Simulation summary

compound	space group	case	functional	remark	highest zone-center phonon frequency [cm⁻¹]	experiment
beta-Co2As2O7	C2/m	at 5 GPa	HISS	without LO-TO splitting	1103	-
Ba2ZnSeO6	Fm-3m	+2.4% (001) biaxial strain, out-of-plane dimension fixed	DFT (PBEsol)	without LO-TO splitting	577	-
ZrAgGa2	P4/mmm	at 1.5 GPa	DFT (PBEsol)	without LO-TO splitting	230	-
W4Nb2C3Si3	P3m1	-	PET-MAD-S 1.6 (machine-learned potential)	without LO-TO splitting	724	-
Al2PSb	Pmc21	under uniaxial strain of +2.4% in the [001] direction	r2SCAN meta-GGA	without LO-TO splitting	404	-
Sr2CoZnO2Se2	P3m1	-1% uniaxial strain along [11-20]	HSE06 hybrid DFT	not the ground state; without LO-TO splitting	630	-
PtNi2Si3	P4/mmm	-	r2SCAN meta-GGA	without LO-TO splitting	346	-
Al4P3As	R3m	at 4 GPa	r2SCAN meta-GGA	without LO-TO splitting	487	-
TiO2-II	-	-	r2SCAN meta-GGA	without LO-TO splitting	822	TiO2 (rutile, P42/mnm): highest zone-centre phonon 826 cm⁻¹ (Raman)
OsSi4As4	P1	-	r2SCAN meta-GGA	without LO-TO splitting	453	-
TiTaMoRu	P4mm	-	DFT (PBEsol)	without LO-TO splitting	307	-
LiCuGa2Se4	I-42m	-	r2SCAN meta-GGA	without LO-TO splitting	380	-
LaScIr	P4/nmm	-	DFT (PBEsol)	without LO-TO splitting	252	-
Y2O2BrI	P4mm	applied [110]–[001] shear of +4.5%	rVV10	without LO-TO splitting	514	-
Ge3TeSe8	R-3m	lattice parameters set to Sn3TeSe8 values	r2SCAN+rVV10	without LO-TO splitting	257	-
HfSiO4	I41/amd	under uniaxial strain of -2% in the [110] direction	r2SCAN meta-GGA	without LO-TO splitting	1031	unstrained HfSiO4 (I41/amd): highest zone-centre phonon 1022 cm⁻¹ (powder, Raman spectroscopy)
BiGaSb2S6	R3m	on the lattice of BiInSb2S6	HSE06+D3(BJ)	without LO-TO splitting	300	-
SnSi7	Cm	(001) plane strained biaxially by +0.8%	PET-OMat-S (machine-learned potential)	without LO-TO splitting	487	-
NiAs-type MgTe	P63/mmc	-	DFT (PBEsol)	without LO-TO splitting	306	-
TiRh2Li	P4/mmm	-	PET-MAD-S 1.6 (machine-learned potential)	without LO-TO splitting	478	-
LuH2O2Cl	P21/m	-	HSE06 hybrid DFT	without LO-TO splitting	3768	-
LiPd2Sn	Fm-3m	-	r2SCAN meta-GGA	without LO-TO splitting	343	-
ZrTiMn4	F-43m	-	PET-OMat-S (machine-learned potential)	without LO-TO splitting	334	-
HfZr2TiN4	Pmm2	-	PET-OMat-S (machine-learned potential)	without LO-TO splitting	542	-
Sr2PdAuN	P4/mmm	-	HSE06 hybrid DFT	without LO-TO splitting	609	-
Al2O3	R3m	-	DFT (PBEsol)	without LO-TO splitting	847	Al2O3 (corundum, R-3c): highest zone-centre phonon 751 cm⁻¹ (ceramic, Raman backscattering)
CaMgZn2Cd	I-4m2	-	HSE03	without LO-TO splitting	217	-
V2Os	P-3m1	-	PET-OMat-S (machine-learned potential)	without LO-TO splitting	286	-
1T-SiTe2	-	-	rVV10	without LO-TO splitting	265	-
Zr2Ti2GeSi	P4mm	(001) plane strained biaxially by +2%	DFT (PBEsol)	without LO-TO splitting	342	-
WMoS3Se	P3m1	-	GFN1-xTB (tight binding)	doubtful: it relaxed to a cell whose proportions differ from the given one's by over 8%; without LO-TO splitting	421	-
VSe	P63/mmc	(0001) plane strained biaxially by -0.8%	DFT (PBEsol)	not the ground state; without LO-TO splitting	256	-